Calculated properties

r²SCAN+rVV10 run on Pb2TlO2Br in P4mm, (110) surface finished: electron affinity (semilocal DFT) = 3.00 eV, ionisation potential from a semi-local functional = 4.49 eV
r²SCAN+D4 run on ThNCl (thorium nitride chloride) in P4/nmm, (001) surface finished: surface energy per unit area = 0.36 J m⁻²
r²SCAN+rVV10 run on CdCu2I4 in I-42m finished: theoretical E_g (direct) = 1.70 eV
VASP (PBE) run on VV⁰ with Sn at two back sites in 3C-SiC strained by (+1.2%, −1%, +0.5%) finished: axial zero-field splitting = 1483 MHz, isotropic hyperfine coupling of ¹³C at C1 = 69.7 MHz, ¹³C anisotropic hyperfine parameter b (C1 site) = 19.9 MHz
DFT-HSE06 run on BeSrS2 in I-42d finished: theoretical E_g (direct) = 3.59 eV
DFT-r2SCAN run on Sn5BeIr6B in P-62m finished: theoretical electronic band gap = 0.00 eV
DFT-r2SCAN run on MgLi2Cl4 in Cmmm finished: cell volume per atom = 19.5 Å³ per atom
r²SCAN+rVV10 run on La2InBr in R-3m finished: enthalpy of formation = -1.04 eV atom⁻¹
HSE06+D3 run on InOI (indium oxide iodide) in Pmmn finished: magnetic moment per atom = 0.00 μB per atom
r²SCAN+rVV10 run on ReLi5O6 in C2/m finished: cell volume per atom = 8.4 Å³ per atom [measured: volume = 8.70 Å³/atom (diffraction)]
HSE06 defect energies in mass action run on Al-doped 4H-SiC (10^19.7 cm⁻³) grown at 2000 °C with an anion share of 0.8 finished: log10 of the p-type carrier density in 1/cm³ = 18.53, dopant chemical potential relative to saturation = -0.285 eV
r²SCAN+rVV10 run on Ni2Th2La in Cmmm finished: magnetic moment per atom = 0.00 μB per atom
DFT-r2SCAN run on Ir2W in Cmcm finished: theoretical density = 21.50 g/cm^3, formation energy with respect to competing phases = 60 meV per atom, cohesion energy = 7.71 eV atom⁻¹, density of states at the Fermi level = 0.54 per eV per atom
VASP (PBE) run on Cd in Cu at 550 °C and −0.8 GPa (remark: positive pressure is hydrostatic tension) finished: binding energy of the solute–vacancy pair = 0.220 eV, barrier for the solute jump into a neighboring vacancy = 0.396 eV, common logarithm of the diffusion constant of the solute in cm²/sec = -12.39
DFT-r2SCAN run on TiMo2B4 in Immm finished: theoretical electronic band gap = 0.00 eV
DFT-r2SCAN run on RhNbP in Pnma finished: magnetic moment per atom = 0.00 μB per atom
Our DFT code (PBEsol) run on GaN: GaN with 1 Si added and 2 Ga removed, in charge state −2, structure d65035 finished: E − E_start = -0.49 eV
DFT-r2SCAN run on Si: silicon with 4 H added, structure 2704d3 finished: E − E_start = -3.20 eV
r²SCAN+rVV10 run on SnHfO4 in Pmmm finished: conduction-band density of states effective mass = 0.34 m_e, lightest principal electron mass = 0.29 m_e, effective electron mass m_n* in the direction of largest mass = 0.46 m_e, energy separation to the next conduction band at the CBM = 1.76 eV, hole density-of-states effective mass = 1.76 m_e, smallest principal effective mass of holes = 1.71 m_e
DFT-r2SCAN run on BaSiO3 in P212121 finished: theoretical density = 4.41 g/cm^3, formation energy with respect to competing phases = 15 meV per atom, cohesion energy = 6.27 eV atom⁻¹ [measured: density = 4.4 g/cm³ (given as specific gravity)]
DFT-r2SCAN run on Ge2SiO6 in C2, neutral O vacancy finished: change in total supercell magnetisation on introducing a vacancy = 0.00 Bohr magnetons
DFT-PBE run on BaLa3 in Pm-3m, (111) surface finished: surface energy per unit area = 0.54 J m⁻²
DFT-r2SCAN run on B1 lithium hydride finished: hydrogenic donor binding energy = 41.18 meV, donor Bohr radius = 12.3 Å, static dielectric constant for point-charge screening = 13.4
r²SCAN+rVV10 run on TiNH in F-43m finished: cell volume per atom = 8.4 Å³ per atom